Calculated properties

Ag3F13 (P1) by PBE -> theoretical density 3.33 g/cm³, decomposition energy (negative if stable) 45 meV atom⁻¹, E_coh per atom 2.14 eV/atom
I-gold monobromide by r²SCAN+rVV10 -> cell volume per atom 28 Å^3/atom [expt.: volume = 27.85 Å³/atom (diffraction)]
BaSn3 (P6_3/mmc) by r2SCAN -> shear modulus 16 GPa, elastic modulus 40 GPa
Na2PuF6 (P-3) by r2SCAN -> computed VBM–CBM gap 1.9 eV
Ni5Zr3Te6 (P3) by r²SCAN+rVV10 -> net spin moment 0.0 μ_B/atom
LaTaO4 (Cmc21) by DD-r²SCANH with spin-orbit coupling -> offset of the lowest direct gap above the band gap computed with DD-r²SCANH 0.08 eV
YNi4Si (Cmmm) by r2SCAN -> theoretical density 7.32 g/cm³, decomposition energy (negative if stable) -55 meV atom⁻¹, E_coh per atom 5.15 eV/atom, total DOS at the Fermi energy 0.59 per eV per atom
SmGa3Al (I-4m2) by r2SCAN -> theoretical density 6.63 g/cm³, decomposition energy (negative if stable) 52 meV atom⁻¹, total DOS at the Fermi energy 0.39 per eV per atom